{"compound": "willemite-II silicon nitride", "space_group": "I-43d, #220", "lab value": "Si3N4 (c (cubic), Fd-3m): band gap = 4.8 eV", "method": "r²SCAN", "computed lowest direct bandgap [eV]": 4.918}
{"compound": "C1 Ge1 Si2", "space_group": "R3m, #160", "system": "-1.6% isotropic strain within the (0001) plane", "method": "GGA-PBE", "unit-cell parameter a [Å]": 3.393, "c-axis lattice parameter [Å]": 18.15, "ρ [g/cm^3]": 3.877, "average nearest-neighbour interatomic distance [Å]": 2.039, "shortest Si nearest-neighbour distance [Å]": 1.913, "longest center-to-vertex distance in the Si coordination polyhedron [Å]": 2.030}
{"compound": "Cd2 Se1 Te1", "space_group": "P3m1, #156", "method": "GGA-PBE", "relative energy E_rel (reference: P-4m2 structure) [meV per atom]": 6.35}
{"compound": "LuInGaAlO6", "space_group": "Cm", "system": "+1.2% uniaxial strain along [010]", "method": "PET-OMAD-S (machine-learned potential)", "volume per atom [A^3/atom]": 11}
{"compound": "As2 Bi1 Ga3", "space_group": "I-4m2, #119", "method": "LDA", "elastic stiffness c44 [GPa]": 41.61, "Poisson's ratio (Voigt–Reuss–Hill average)": 0.265, "longitudinal acoustic velocity (polycrystalline average) [km/s]": 4.115, "polycrystalline transverse sound velocity [km/s]": 2.326, "θD from elastic constants [K]": 264.0}
{"compound": "C1 Si6 Sn1", "space_group": "P-42m, #111", "system": "under biaxial strain of -1.5% in the (001) plane, other dimensions fixed", "method": "GGA-PBE", "total energy per atom referenced to zero strain [meV per atom]": 5.971, "average in-plane stress (σxx + σyy)/2 (tensile > 0) [GPa]": -3.352}
{"compound": "cubic zirconium oxysulfide", "method": "GGA-PBEsol", "elastic stiffness c44 [GPa]": 57.54, "Poisson's ratio (Voigt–Reuss–Hill average)": 0.332, "longitudinal acoustic velocity (polycrystalline average) [km/s]": 6.551, "polycrystalline transverse sound velocity [km/s]": 3.289, "θD from elastic constants [K]": 442.6}
{"compound": "hexagonal graphite (carbon)", "system": "+1% isotropic strain within the (0001) plane", "method": "r²SCAN+rVV10", "strain perpendicular to the (0001) plane [%]": 0.239}
{"compound": "Al1 In1 P2", "space_group": "P-4m2, #115", "system": "-1.5% isotropic strain within the (001) plane", "lab value": "In0.5Al0.5P (zincblende random alloy, F-43m): smallest direct gap = 2.6 eV (film, low-temperature optical absorption)", "method": "GW (G₀W₀@PBE)", "computed band gap Eg [eV]": 2.1}
{"compound": "Al1 B1 Ga1 N3", "space_group": "Cm, #8", "method": "LDA", "volume per atom [A^3/atom]": 9}
{"compound": "Ge2 Ni1 Pd2 Si1", "space_group": "P-4m2, #115", "system": "-1.2% isotropic strain within the (001) plane", "method": "SevenNet-l3i5 (machine-learned potential)", "volume per atom [A^3/atom]": 15}
{"compound": "β-lead dioxide", "lab value": "volume = 13.88 Å³/atom (diffraction)", "method": "SevenNet-0 (machine-learned potential)", "volume per atom [A^3/atom]": 15}
{"compound": "elpasolite Cs2LiLaCl6", "space_group": "Fm-3m", "method": "GGA-PBE", "remark": "without LO-TO splitting", "ω_max(Γ) [cm^-1]": 260}
{"compound": "Ge3 N8 Si3", "space_group": "P-6, #174", "system": "under biaxial strain of -2.25% in the (0001) plane, other dimensions fixed", "method": "AM05", "remark": "doubtful", "hole effective mass (harmonic mean over directions) [mₑ]": 1.691}
{"compound": "Br3 Cd1 Cl3 Cs2 Sn1", "space_group": "Pmmm, #47", "method": "GGA-PBEsol", "ρ [g/cm^3]": 4.203, "average nearest-neighbour interatomic distance [Å]": 2.918, "unit-cell parameter a [Å]": 5.504, "unit-cell parameter b [Å]": 5.679, "c-axis lattice parameter [Å]": 10.65, "average Cd-site bond length (6 nearest neighbors) [Å]": 2.718}
{"compound": "tausonite (strontium titanate)", "system": "+3% isotropic strain within the (001) plane", "method": "GGA-PBE", "total energy per atom referenced to zero strain [meV per atom]": 21.81, "average in-plane stress (σxx + σyy)/2 (tensile > 0) [GPa]": 9.015}
{"compound": "RuAl3", "space_group": "R-3m", "method": "r²SCAN", "ρ [g/cm^3]": 5.026, "average nearest-neighbour interatomic distance [Å]": 2.608, "unit-cell parameter a [Å]": 2.873, "c-axis lattice parameter [Å]": 25.25, "average Ru-site bond length (6 nearest neighbors) [Å]": 2.535}
{"compound": "Hg1 S2 Zn1", "space_group": "P3m1, #156", "method": "HSE03", "computed band gap Eg [eV]": 1.2}
{"compound": "3C-silicon carbide", "space_group": "F-43m, #216", "system": "+2% isotropic strain within the (001) plane", "lab value": "unstrained SiC (3C, F-43m): smallest direct gap = 5.8 eV (X5v-X1c critical point transition, assigned with band calculation, reflectivity)", "method": "HSE06@PBE", "computed lowest direct bandgap [eV]": 5.683}
{"compound": "Al1 As2 Ga2 Sb1", "space_group": "Pm, #6", "method": "GW (G₀W₀@PBEsol)", "computed band gap Eg [eV]": 0.9}
{"compound": "Pb2 S1 Se1", "system": "2D sheet", "method": "GGA-PBEsol", "computed band gap Eg [eV]": 1.3}
{"compound": "In3AlN4", "space_group": "Cm", "method": "revPBE", "volume per atom [A^3/atom]": 15}
{"compound": "zinc-blende AlP", "space_group": "F-43m", "system": "+1.6% biaxial strain in the (001) plane", "method": "GFN1-xTB (tight binding)", "total energy per atom referenced to zero strain [meV per atom]": 3.240, "average in-plane stress (σxx + σyy)/2 (tensile > 0) [GPa]": 1.471}
{"compound": "Cs1 Ga1 Te2", "space_group": "C2/c, #15", "system": "-2% isotropic strain within the (010) plane", "method": "GGA-PBEsol", "total energy per atom referenced to zero strain [meV per atom]": 3.242, "average in-plane stress (σxx + σyy)/2 (tensile > 0) [GPa]": -0.644}
{"compound": "Ag1 Ta1 W3", "space_group": "Cm, #8", "system": "-1% uniaxial strain parallel to [001]", "method": "GGA-PBEsol", "computed band gap Eg [eV]": 0.0}
{"compound": "K1 O6 Sn2 Y1", "space_group": "Amm2, #38", "system": "Amm2 starting geometry", "method": "SCAN", "ΔHf [eV/atom]": -2.4}
{"compound": "hcp copper", "method": "MACE-MPA-0 (machine-learned potential)", "lowest zone-center optical phonon frequency (negative if imaginary) [cm^-1]": 105.1}
{"compound": "Mn3Al", "space_group": "I4/mmm", "method": "GGA-PBE", "magnetic moment [μB/atom]": 0.4}
{"compound": "Si8 Ta1 Ti3", "space_group": "Cm, #8", "method": "AM05", "computed band gap Eg [eV]": 0.0}
{"compound": "C2 Hf1 Si1", "space_group": "P6_3mc, #186", "system": "under biaxial strain of +1.5% in the (0001) plane, other dimensions fixed", "method": "GGA-PBE", "lowest zone-center optical phonon frequency (negative if imaginary) [cm^-1]": 34.51}
{"compound": "beta-CoGa", "method": "GGA-PBEsol", "remark": "without LO-TO splitting", "ω_max(Γ) [cm^-1]": 244}
{"compound": "Ag12 Au1 In3", "space_group": "Pmmm, #47", "system": "+1.6% uniaxial strain parallel to [010]", "method": "PET-OMAD-S (machine-learned potential)", "volume per atom [A^3/atom]": 18}